Relaxed structures from a DFT study of interstitial F in BN (P63/mmc)

They can include metastable forms and reference structures, such as a clean host or a free molecule. Learned potentials proposed many of the starting structures, and made any amorphous part.

A periodic cell (B48FN48, charge -1), relaxed in DD-RSH-CAM with forces of up to 0.21 eV/Å left:
97
Lattice="3.7508 -6.4965 6.5286 -7.5016 0 6.5286 -5.001 -8.662 0" pbc="T T T"
B -1.238 -0.713 1.551
B -2.499 -7.214 1.681
N -4.988 -5.76 1.733
N -2.489 -5.767 1.68
B -3.741 -5.042 1.709
B -1.242 -5.031 1.672
N -3.745 -3.605 1.725
N -1.238 -3.594 1.742
B -3.745 -9.392 1.794
N -3.741 -7.936 1.754
B -5.004 -7.21 1.807
B -2.498 -2.863 1.798
B 0.022 -2.865 1.786
N -6.238 -7.901 1.916
N 0.041 -1.452 1.915
N -2.516 -1.45 1.91
B -1.23 -7.932 4.846
N 0.017 -7.211 4.755
B 0.017 -5.769 4.798
N 1.266 -5.049 4.761
B -6.246 -3.595 4.85
B -3.738 -12.269 4.852
N -4.988 -11.545 4.916
N -2.488 -11.543 4.863
B -7.491 -10.096 4.924
B -4.99 -10.098 4.922
B -2.487 -10.098 4.89
N -8.745 -9.373 4.918
N -3.735 -9.375 4.93
N -1.234 -9.376 4.859
B -8.744 -7.931 4.907
B -6.24 -7.935 4.932
B -3.736 -7.932 4.928
N -7.493 -7.209 4.933
N -4.988 -7.209 4.943
N -2.482 -7.21 4.905
B -7.492 -5.766 4.9
B -4.99 -5.766 4.926
B -2.488 -5.767 4.907
N -6.241 -5.041 4.902
N -3.739 -5.042 4.925
N -1.236 -5.049 4.886
B -3.74 -3.597 4.915
B -1.237 -3.604 4.912
N -4.994 -2.876 4.88
N -2.488 -2.881 4.935
B -4.997 -1.431 4.857
N -6.24 -9.377 4.954
F 2.518 -7.21 6.679
B -7.484 -11.543 8.134
N -7.485 -10.098 8.126
N -4.988 -10.097 8.118
B -6.237 -9.374 8.101
B -3.737 -9.374 8.121
N -6.244 -7.931 8.081
N -3.738 -7.932 8.088
B -7.494 -7.206 8.119
B -4.989 -7.211 8.092
B -2.486 -7.211 8.14
N -7.492 -5.763 8.143
N -4.988 -5.767 8.088
N -2.485 -5.766 8.132
B -6.237 -5.042 8.142
B -3.736 -5.046 8.115
N -3.732 -3.603 8.136
N -6.235 -12.265 8.153
N -3.739 -12.255 8.235
B -4.984 -11.542 8.166
B -2.486 -11.54 8.223
N -9.979 -10.101 8.226
N -2.491 -10.096 8.168
B -8.739 -9.378 8.163
B -1.238 -9.375 8.211
N -8.742 -7.933 8.155
N -1.246 -7.933 8.212
B -1.224 -5.052 8.178
N -6.232 -3.606 8.211
B -4.985 -2.881 8.191
B -3.72 -13.706 8.32
B 0.02 -7.225 8.31
N 0.018 -5.769 8.26
N -4.989 -7.209 10.927
B -6.226 -7.923 11.164
B -3.754 -7.923 11.17
B -4.99 -5.781 11.169
B -7.495 -14.43 11.321
N -8.743 -13.71 11.279
B -4.99 -10.092 11.312
N -6.237 -9.37 11.272
N -3.742 -9.37 11.281
N -2.496 -7.21 11.291
N -6.244 -13.704 11.4
B -8.742 -12.269 11.358
B -6.241 -12.261 11.393
N -7.491 -11.541 11.381
N -4.99 -11.538 11.392
B -7.484 -10.094 11.354

A periodic cell (B48FN48, net moment 1 μB), relaxed in DD-RSH-CAM:
97
Lattice="3.7508 -6.4965 6.5286 -7.5016 0 6.5286 -5.001 -8.662 0" pbc="T T T"
F -0.78 -0.968 0.251
B -1.239 -0.711 1.578
B -2.493 -7.204 1.69
N -4.996 -5.758 1.701
N -2.495 -5.763 1.674
B -3.748 -5.038 1.69
B -1.246 -5.044 1.683
N -3.748 -3.598 1.693
N -6.252 -7.904 1.803
N -3.743 -7.932 1.777
B -5.014 -7.2 1.765
N -1.239 -3.597 1.766
B -2.508 -2.862 1.755
N -2.518 -1.438 1.792
B -3.688 -9.353 1.884
B 0.018 -2.933 1.876
N 0.046 -1.455 2.075
N 0.01 -7.207 4.785
B 0.008 -5.765 4.822
N 1.259 -5.045 4.792
B -6.249 -3.595 4.825
B -4.999 -1.43 4.829
B -3.741 -12.267 4.872
N -4.992 -11.54 4.909
N -2.492 -11.54 4.876
B -7.497 -10.094 4.911
B -4.996 -10.094 4.932
B -2.489 -10.096 4.9
N -8.748 -9.372 4.891
N -6.245 -9.373 4.936
N -3.742 -9.374 4.917
N -1.24 -9.372 4.871
B -8.747 -7.929 4.883
B -6.246 -7.929 4.919
B -3.743 -7.927 4.925
B -1.238 -7.928 4.863
N -7.496 -7.207 4.909
N -4.993 -7.206 4.925
N -2.491 -7.208 4.906
B -7.496 -5.763 4.879
B -4.995 -5.761 4.909
B -2.492 -5.764 4.907
N -6.246 -5.04 4.883
N -3.743 -5.041 4.912
N -1.242 -5.042 4.891
B -3.747 -3.597 4.898
B -1.245 -3.6 4.913
N -4.996 -2.874 4.86
N -2.494 -2.877 4.918
N -6.246 -12.258 8.144
B -7.491 -11.538 8.148
N -7.493 -10.094 8.142
N -4.997 -10.092 8.115
N -2.498 -10.091 8.148
B -6.244 -9.37 8.115
B -3.746 -9.37 8.118
N -6.248 -7.928 8.103
N -3.747 -7.927 8.098
B -7.494 -7.207 8.141
B -4.995 -7.208 8.108
B -2.495 -7.208 8.133
N -4.993 -5.763 8.114
N -2.495 -5.763 8.13
B -3.741 -5.044 8.133
B -3.742 -13.7 8.249
N -3.748 -12.253 8.195
B -4.994 -11.535 8.15
B -2.498 -11.534 8.191
B -8.73 -9.367 8.191
B -1.248 -9.37 8.181
N -8.746 -7.927 8.177
N -1.249 -7.929 8.179
B 0.005 -7.209 8.239
N -7.497 -5.763 8.167
N 0.003 -5.76 8.205
B -6.241 -5.056 8.175
B -1.241 -5.042 8.158
N -3.746 -3.596 8.164
B -4.985 -2.881 8.248
N -9.98 -10.093 8.286
N -6.238 -3.611 8.274
N -5.003 -7.202 11.007
B -6.239 -7.925 11.198
B -3.753 -7.924 11.179
B -4.995 -5.771 11.203
B -7.496 -14.429 11.311
N -8.746 -13.706 11.294
B -4.992 -10.091 11.306
N -6.242 -9.37 11.288
N -3.744 -9.37 11.262
N -2.496 -7.208 11.267
N -6.247 -13.704 11.385
B -8.743 -12.265 11.37
B -6.243 -12.26 11.385
N -7.494 -11.539 11.387
N -4.994 -11.535 11.381
B -7.49 -10.093 11.366

A periodic cell (B48FN48, charge +1, net moment 2 μB), relaxed in DD-RSH-CAM with forces of up to 0.10 eV/Å left:
97
Lattice="3.7508 -6.4965 6.5286 -7.5016 0 6.5286 -5.001 -8.662 0" pbc="T T T"
B -1.236 -0.682 1.611
B -2.48 -7.208 1.679
N -4.986 -5.764 1.728
N -2.486 -5.766 1.68
B -3.74 -5.057 1.711
B -1.235 -5.059 1.688
N -3.74 -3.607 1.746
B -3.674 -9.349 1.825
N -3.734 -7.93 1.765
B -5.001 -7.201 1.8
N -1.237 -3.602 1.8
B 0.03 -2.93 1.842
N -6.241 -7.899 1.886
B -2.503 -2.929 1.853
N -2.529 -1.442 1.946
N 0.052 -1.446 1.962
B -3.733 -12.267 4.847
B -1.233 -7.929 4.837
N 0.015 -7.208 4.752
B 0.016 -5.767 4.794
N 1.265 -5.045 4.762
B -6.247 -3.595 4.836
B -4.999 -1.432 4.844
N -4.987 -11.541 4.888
N -2.487 -11.54 4.855
B -7.492 -10.094 4.92
B -4.988 -10.095 4.919
B -2.483 -10.096 4.88
N -8.744 -9.374 4.887
N -6.24 -9.373 4.916
N -3.737 -9.373 4.899
N -1.235 -9.372 4.852
B -8.744 -7.927 4.892
B -6.242 -7.926 4.916
B -3.737 -7.926 4.915
N -7.494 -7.206 4.912
N -4.989 -7.207 4.924
N -2.485 -7.207 4.896
B -7.493 -5.76 4.886
B -4.992 -5.763 4.917
B -2.487 -5.765 4.901
N -6.241 -5.039 4.892
N -3.739 -5.042 4.916
N -1.235 -5.044 4.879
B -3.743 -3.6 4.907
B -1.237 -3.603 4.903
N -4.992 -2.876 4.868
N -2.488 -2.878 4.906
F 2.528 -7.441 6.774
N -6.24 -12.256 8.144
B -7.486 -11.535 8.13
N -7.482 -10.094 8.114
N -4.984 -10.094 8.108
B -6.232 -9.371 8.097
B -3.737 -9.372 8.12
N -6.24 -7.93 8.081
N -3.741 -7.931 8.09
B -7.484 -7.211 8.118
B -4.99 -7.209 8.092
B -2.508 -7.2 8.142
N -7.489 -5.764 8.147
N -4.989 -5.764 8.09
N -2.492 -5.759 8.131
B -6.234 -5.057 8.149
B -3.743 -5.04 8.115
N -3.741 -3.594 8.136
N -3.739 -12.253 8.225
B -4.988 -11.533 8.159
B -2.487 -11.54 8.218
N -9.972 -10.093 8.239
N -2.482 -10.095 8.168
B -8.718 -9.369 8.162
B -1.248 -9.374 8.226
N -8.738 -7.929 8.151
N -1.255 -7.926 8.226
B -1.247 -5.032 8.176
N -6.237 -3.607 8.235
B -4.978 -2.878 8.206
B -3.728 -13.689 8.313
B -0.054 -7.177 8.338
N 0.007 -5.759 8.268
N -4.99 -7.204 10.967
B -6.233 -7.925 11.156
B -3.748 -7.924 11.162
B -4.989 -5.772 11.171
B -7.493 -14.426 11.314
N -8.742 -13.707 11.28
B -7.485 -10.092 11.342
B -4.991 -10.092 11.294
N -6.238 -9.369 11.259
N -3.741 -9.369 11.265
N -2.494 -7.207 11.283
N -6.243 -13.704 11.39
B -8.738 -12.265 11.355
B -6.241 -12.259 11.383
N -7.49 -11.537 11.377
N -4.991 -11.536 11.381

A periodic cell (B48FN48, charge +3), relaxed in DD-RSH-CAM with forces of up to 0.18 eV/Å left:
97
Lattice="3.7508 -6.4965 6.5286 -7.5016 0 6.5286 -5.001 -8.662 0" pbc="T T T"
B -3.761 -9.386 1.604
N -6.263 -7.943 1.583
N -3.759 -7.942 1.609
B -5.009 -7.218 1.594
B -2.508 -7.221 1.618
N -5.011 -5.775 1.594
N -2.51 -5.777 1.59
B -3.761 -5.053 1.591
B -1.257 -5.057 1.6
N -3.763 -3.609 1.607
N -1.26 -3.611 1.574
B -2.512 -2.889 1.584
B -0.006 -2.889 1.584
N -2.512 -1.445 1.589
N -0.009 -1.446 1.572
B -1.259 -0.726 1.574
N -5.045 -7.198 4.535
B -4.994 -10.121 4.723
N -6.25 -9.378 4.729
N -3.753 -9.411 4.681
B -6.284 -7.933 4.667
N -2.486 -7.213 4.658
B -5.024 -5.751 4.673
B -2.495 -5.782 4.709
N -3.76 -5.058 4.726
B -3.761 -12.276 4.838
N -5.008 -11.557 4.786
N -2.506 -11.557 4.842
B -7.507 -10.107 4.813
B -2.506 -10.114 4.773
N -1.255 -9.389 4.818
B -1.251 -7.94 4.761
N -7.52 -7.215 4.77
N -0.003 -7.223 4.831
B -7.516 -5.771 4.817
B -0.007 -5.782 4.829
N -1.254 -5.054 4.773
N -6.264 -5.042 4.78
B -3.756 -3.613 4.814
B -1.252 -3.614 4.793
N -2.503 -2.888 4.814
N -8.754 -9.385 4.866
B -8.766 -7.941 4.857
B -3.767 -7.934 4.95
N 1.24 -5.057 4.881
B -6.263 -3.599 4.875
N -5.003 -2.891 4.875
B -5.008 -1.446 4.906
F -4.007 -7.789 6.348
B -3.763 -13.715 8.139
N -10.008 -10.109 8.144
N -6.26 -12.276 8.197
N -3.759 -12.272 8.166
B -7.51 -11.553 8.196
B -5.008 -11.555 8.21
B -2.509 -11.552 8.17
N -7.504 -10.109 8.199
B -8.754 -9.388 8.17
B -1.257 -9.39 8.22
N -8.756 -7.944 8.167
B -7.509 -7.218 8.216
B -0.009 -7.219 8.178
N -7.509 -5.778 8.18
N -0.01 -5.778 8.174
B -6.263 -5.056 8.211
B -1.259 -5.057 8.216
N -6.259 -3.613 8.153
N -3.757 -3.616 8.2
B -5.007 -2.893 8.163
N -5.005 -10.11 8.296
N -2.511 -10.108 8.257
B -6.261 -9.388 8.272
N -6.257 -7.942 8.313
N -1.26 -7.943 8.271
N -5.01 -5.779 8.315
N -2.508 -5.78 8.302
B -3.757 -5.056 8.274
B -3.756 -9.398 8.374
B -5.014 -7.218 8.399
B -2.499 -7.216 8.382
N -3.75 -7.947 8.543
N -6.258 -13.717 11.448
B -8.758 -12.281 11.436
B -6.26 -12.277 11.446
N -7.511 -11.555 11.447
N -5.007 -11.551 11.429
B -7.51 -10.107 11.42
N -6.26 -9.385 11.449
B -6.257 -7.942 11.432
B -7.507 -14.44 11.472
N -8.757 -13.722 11.474
B -5.008 -10.102 11.456
N -3.759 -9.384 11.468
B -3.757 -7.945 11.48
N -5.006 -7.22 11.471
N -2.503 -7.221 11.474
B -5.006 -5.781 11.457

A periodic cell (B48FN48, charge +3, net moment 2 μB), relaxed in DD-RSH-CAM with forces of up to 0.10 eV/Å left:
97
Lattice="3.7508 -6.4965 6.5286 -7.5016 0 6.5286 -5.001 -8.662 0" pbc="T T T"
B -3.76 -9.386 1.595
N -6.258 -7.943 1.605
N -3.759 -7.944 1.608
B -5.008 -7.221 1.591
B -2.509 -7.219 1.616
N -5.009 -5.776 1.62
N -2.51 -5.775 1.602
B -1.259 -5.053 1.61
B -3.761 -5.05 1.611
N -3.765 -3.607 1.627
N -1.26 -3.609 1.595
B -2.513 -2.886 1.606
B -0.009 -2.887 1.599
N -2.508 -1.445 1.603
N -0.007 -1.444 1.597
B -1.257 -0.725 1.591
N -5.034 -7.195 4.58
B -5.047 -10.142 4.702
B -2.452 -10.146 4.748
N -6.263 -9.385 4.724
N -3.746 -9.416 4.669
B -6.315 -7.957 4.671
N -2.481 -7.207 4.688
B -2.496 -5.777 4.737
B -5.017 -5.705 4.693
B -3.756 -12.279 4.822
N -5.013 -11.553 4.784
N -2.495 -11.564 4.819
B -7.525 -10.113 4.817
N -1.25 -9.387 4.799
B -1.248 -7.924 4.763
N -7.518 -7.222 4.784
N -0.002 -7.215 4.831
B -7.514 -5.77 4.82
B -0.009 -5.773 4.831
N -6.265 -5.039 4.795
N -3.76 -5.049 4.758
N -1.257 -5.05 4.794
B -3.761 -3.602 4.831
B -1.269 -3.616 4.807
N -2.51 -2.886 4.831
N -8.761 -9.384 4.869
B -8.772 -7.947 4.86
N 1.242 -5.049 4.866
B -6.263 -3.594 4.87
N -5.01 -2.885 4.876
B -5.009 -1.444 4.897
B -3.736 -7.913 4.981
F -3.996 -7.94 6.365
B -3.759 -13.717 8.146
N -6.259 -12.274 8.189
N -3.759 -12.274 8.172
B -7.507 -11.553 8.191
B -5.009 -11.561 8.213
B -2.51 -11.56 8.187
N -10.006 -10.109 8.152
N -7.504 -10.108 8.196
B -8.753 -9.384 8.165
B -1.254 -9.387 8.24
N -8.76 -7.942 8.162
B -7.519 -7.213 8.213
B 0.002 -7.214 8.182
N -7.512 -5.775 8.176
N -0.007 -5.776 8.171
B -6.27 -5.05 8.209
B -1.25 -5.051 8.209
N -6.261 -3.609 8.159
N -3.757 -3.616 8.195
B -5.006 -2.895 8.164
N -5.008 -10.113 8.301
N -2.511 -10.111 8.269
B -6.264 -9.389 8.278
N -6.265 -7.939 8.312
N -1.254 -7.939 8.273
N -5.016 -5.773 8.305
N -2.506 -5.776 8.294
B -3.759 -5.049 8.272
B -3.759 -9.441 8.387
B -5.057 -7.192 8.4
B -2.46 -7.192 8.382
N -3.755 -7.942 8.542
B -7.511 -14.439 11.448
N -8.757 -13.72 11.441
N -6.262 -13.718 11.434
B -8.743 -12.286 11.408
B -6.254 -12.275 11.427
N -7.502 -11.554 11.419
N -5.003 -11.551 11.415
B -7.498 -10.115 11.395
B -5.001 -10.109 11.43
N -6.255 -9.385 11.42
N -3.76 -9.378 11.43
B -6.261 -7.935 11.412
N -5.011 -7.215 11.434
N -2.509 -7.22 11.443
B -5.007 -5.77 11.43
B -3.76 -7.937 11.456

A periodic cell (B48FN48, charge +2, net moment 1 μB), relaxed in DD-RSH-CAM with forces of up to 0.13 eV/Å left:
97
Lattice="3.7508 -6.4965 6.5286 -7.5016 0 6.5286 -5.001 -8.662 0" pbc="T T T"
B -1.272 -0.733 1.535
B -2.471 -7.202 1.69
N -4.984 -5.762 1.741
N -2.487 -5.767 1.681
B -1.235 -5.052 1.676
B -3.728 -5.036 1.713
N -3.738 -3.604 1.726
N -1.238 -3.604 1.745
B -3.686 -9.362 1.815
N -3.736 -7.93 1.782
B -4.952 -7.172 1.825
B -2.502 -2.872 1.786
B 0.021 -2.948 1.791
N -6.251 -7.898 1.875
N 0.036 -1.459 1.886
N -2.513 -1.446 1.852
B -3.743 -12.252 4.846
N 0.005 -7.213 4.76
B 0.005 -5.765 4.794
N 1.261 -5.039 4.759
B -6.23 -3.608 4.845
B -4.979 -1.441 4.845
N -4.991 -11.539 4.892
N -2.491 -11.54 4.86
B -7.49 -10.1 4.911
B -4.994 -10.095 4.923
B -2.493 -10.096 4.887
N -8.74 -9.376 4.898
N -6.241 -9.373 4.919
N -3.741 -9.375 4.903
N -1.241 -9.376 4.862
B -8.745 -7.935 4.888
B -6.246 -7.931 4.928
B -3.741 -7.93 4.921
B -1.252 -7.936 4.85
N -7.497 -7.207 4.901
N -4.993 -7.211 4.919
N -2.491 -7.211 4.902
B -7.492 -5.764 4.886
B -4.987 -5.766 4.92
B -2.49 -5.768 4.907
N -6.24 -5.046 4.893
N -3.737 -5.046 4.923
N -1.234 -5.048 4.882
B -3.735 -3.604 4.913
B -1.24 -3.602 4.905
N -4.988 -2.881 4.88
N -2.486 -2.881 4.923
F 2.673 -7.141 6.666
N -6.247 -12.261 8.149
B -7.496 -11.538 8.135
N -7.49 -10.097 8.13
N -4.993 -10.092 8.129
B -6.242 -9.375 8.117
B -3.738 -9.381 8.142
N -6.239 -7.932 8.12
N -3.735 -7.939 8.135
B -7.487 -7.212 8.135
B -4.984 -7.218 8.106
N -4.986 -5.775 8.128
N -2.493 -5.768 8.144
B -3.739 -5.047 8.128
N -3.746 -3.601 8.143
N -3.752 -12.25 8.233
B -5.008 -11.528 8.165
B -2.494 -11.533 8.232
N -9.983 -10.095 8.236
N -2.486 -10.104 8.181
B -8.725 -9.372 8.168
B -1.237 -9.377 8.22
N -8.739 -7.932 8.164
N -1.243 -7.936 8.22
B -2.488 -7.212 8.158
N -7.489 -5.769 8.156
B -6.233 -5.064 8.156
B -1.253 -5.04 8.175
N -6.234 -3.617 8.223
B -4.982 -2.886 8.199
B -3.8 -13.665 8.314
B 0.004 -7.225 8.295
N 0.003 -5.764 8.253
N -4.994 -7.213 11.024
B -6.293 -7.961 11.183
B -3.689 -7.963 11.175
B -4.992 -5.71 11.176
B -7.487 -14.427 11.298
N -8.743 -13.702 11.267
B -4.991 -10.104 11.303
N -6.245 -9.378 11.275
N -3.735 -9.38 11.278
N -2.485 -7.214 11.275
N -6.247 -13.708 11.382
B -8.742 -12.254 11.351
B -6.245 -12.262 11.381
N -7.493 -11.54 11.378
N -4.994 -11.537 11.381
B -7.501 -10.102 11.356

A periodic cell (B48FN48, charge +2, net moment 1 μB), relaxed in HSE06 with forces of up to 0.12 eV/Å left:
97
Lattice="3.7508 -6.4965 6.5286 -7.5016 0 6.5286 -5.001 -8.662 0" pbc="T T T"
B -1.256 -0.725 1.576
B -2.481 -7.207 1.693
N -2.492 -5.769 1.677
B -3.733 -5.036 1.713
B -1.24 -5.048 1.669
N -3.741 -3.601 1.72
N -1.238 -3.603 1.745
B -3.7 -9.375 1.839
N -3.742 -7.934 1.801
B -4.972 -7.182 1.849
N -4.986 -5.761 1.753
B -2.501 -2.87 1.783
B 0.022 -2.925 1.804
N -6.249 -7.898 1.913
N 0.041 -1.459 1.923
N -2.512 -1.447 1.854
N 0.008 -7.212 4.749
N 1.261 -5.044 4.75
B 0.006 -5.766 4.79
B -6.236 -3.604 4.842
B -4.986 -1.437 4.84
B -3.743 -12.26 4.851
N -4.989 -11.542 4.908
N -2.491 -11.542 4.867
B -7.493 -10.1 4.916
B -4.992 -10.098 4.929
B -2.49 -10.097 4.898
N -8.743 -9.374 4.901
N -6.242 -9.376 4.921
N -3.739 -9.377 4.917
N -1.239 -9.374 4.869
B -8.744 -7.933 4.891
B -6.243 -7.933 4.929
B -3.739 -7.932 4.932
B -1.245 -7.933 4.853
N -7.494 -7.209 4.908
N -4.99 -7.209 4.93
N -2.49 -7.211 4.912
B -7.493 -5.766 4.891
B -4.988 -5.764 4.928
B -2.489 -5.768 4.916
N -6.242 -5.045 4.897
N -3.738 -5.045 4.931
N -1.235 -5.048 4.889
B -3.737 -3.603 4.919
B -1.24 -3.601 4.915
N -4.991 -2.879 4.88
N -2.488 -2.881 4.931
F 2.701 -7.135 6.679
N -6.242 -12.264 8.144
B -7.491 -11.539 8.129
N -7.49 -10.098 8.124
N -4.992 -10.093 8.118
B -6.243 -9.376 8.106
B -3.741 -9.376 8.13
N -6.245 -7.933 8.102
N -3.739 -7.935 8.117
B -7.491 -7.21 8.123
B -4.99 -7.214 8.094
B -2.488 -7.212 8.144
N -7.492 -5.765 8.144
N -4.987 -5.772 8.107
N -2.491 -5.77 8.129
B -6.234 -5.058 8.147
B -3.738 -5.049 8.114
N -3.742 -3.602 8.135
N -3.748 -12.252 8.244
B -5.001 -11.532 8.162
B -2.493 -11.533 8.237
N -9.982 -10.1 8.248
N -2.49 -10.102 8.172
B -8.73 -9.376 8.169
B -1.239 -9.376 8.21
N -8.743 -7.934 8.158
N -1.242 -7.936 8.208
B -1.246 -5.045 8.168
N -6.235 -3.613 8.227
B -4.982 -2.888 8.203
B -3.776 -13.677 8.33
B 0.009 -7.224 8.291
N 0.009 -5.765 8.254
N -4.996 -7.213 10.991
B -3.711 -7.951 11.154
B -6.274 -7.95 11.162
B -4.993 -5.733 11.158
B -7.49 -14.428 11.286
N -8.744 -13.704 11.25
B -4.992 -10.101 11.296
N -6.245 -9.376 11.264
N -3.738 -9.377 11.263
N -2.489 -7.213 11.255
N -6.248 -13.708 11.384
B -8.742 -12.259 11.35
B -6.245 -12.262 11.386
N -7.493 -11.542 11.384
N -4.994 -11.536 11.386
B -7.497 -10.101 11.358

A periodic cell (B48FN48, charge +1, net moment 2 μB), relaxed in HSE06 with forces of up to 0.17 eV/Å left:
97
Lattice="3.7508 -6.4965 6.5286 -7.5016 0 6.5286 -5.001 -8.662 0" pbc="T T T"
B -1.241 -0.704 1.618
B -2.485 -7.206 1.672
N -4.99 -5.763 1.717
N -2.49 -5.761 1.675
B -3.745 -5.049 1.71
B -1.238 -5.047 1.689
B -3.698 -9.364 1.83
N -3.736 -7.932 1.759
B -5.004 -7.204 1.788
N -3.741 -3.602 1.756
N -1.238 -3.598 1.812
N -6.241 -7.902 1.866
B -2.503 -2.897 1.867
B 0.029 -2.909 1.852
N -2.524 -1.443 1.966
N 0.05 -1.448 1.97
N 0.016 -7.208 4.746
B -1.233 -7.928 4.843
B 0.013 -5.766 4.799
N 1.264 -5.046 4.765
B -6.243 -3.597 4.836
B -4.997 -1.431 4.849
B -3.736 -12.267 4.858
N -4.987 -11.541 4.906
N -2.489 -11.54 4.867
B -7.492 -10.096 4.921
B -4.989 -10.095 4.923
B -2.484 -10.095 4.892
N -8.745 -9.372 4.898
N -6.241 -9.373 4.919
N -3.735 -9.374 4.912
N -1.236 -9.371 4.859
B -8.745 -7.927 4.899
B -6.24 -7.928 4.918
B -3.738 -7.928 4.924
N -7.493 -7.207 4.917
N -4.988 -7.206 4.929
N -2.485 -7.209 4.906
B -7.494 -5.762 4.89
B -4.991 -5.761 4.923
B -2.486 -5.766 4.914
N -6.242 -5.04 4.895
N -3.737 -5.042 4.928
N -1.235 -5.044 4.894
B -3.742 -3.599 4.919
B -1.238 -3.602 4.919
N -4.992 -2.874 4.876
N -2.489 -2.879 4.926
F 2.543 -7.449 6.737
N -6.236 -12.258 8.135
B -7.484 -11.537 8.121
B -4.986 -11.535 8.147
N -7.484 -10.095 8.105
N -4.989 -10.094 8.093
B -6.236 -9.37 8.083
B -3.74 -9.37 8.105
N -8.742 -7.93 8.143
N -6.244 -7.926 8.067
N -3.74 -7.929 8.076
B -7.49 -7.206 8.107
B -4.99 -7.208 8.074
B -2.497 -7.205 8.135
N -7.49 -5.759 8.139
N -4.987 -5.764 8.076
N -2.487 -5.763 8.121
B -6.233 -5.051 8.143
B -3.739 -5.042 8.104
N -3.738 -3.597 8.13
N -3.737 -12.254 8.214
B -2.487 -11.536 8.206
N -9.975 -10.096 8.246
N -2.486 -10.091 8.156
B -8.726 -9.373 8.158
B -1.246 -9.372 8.226
N -1.25 -7.929 8.23
B -1.239 -5.038 8.168
N -6.234 -3.605 8.242
B -4.978 -2.879 8.208
B -3.727 -13.696 8.301
B -0.022 -7.198 8.346
N 0.011 -5.765 8.266
N -4.991 -7.202 10.958
B -6.237 -7.928 11.152
B -3.744 -7.926 11.156
B -4.99 -5.766 11.169
B -7.493 -14.428 11.316
N -8.743 -13.705 11.28
B -7.488 -10.093 11.347
B -4.991 -10.091 11.289
N -6.24 -9.371 11.25
N -3.739 -9.37 11.253
N -2.494 -7.208 11.28
N -6.245 -13.704 11.399
B -8.74 -12.262 11.364
B -6.241 -12.26 11.392
N -7.49 -11.538 11.388
N -4.991 -11.534 11.384
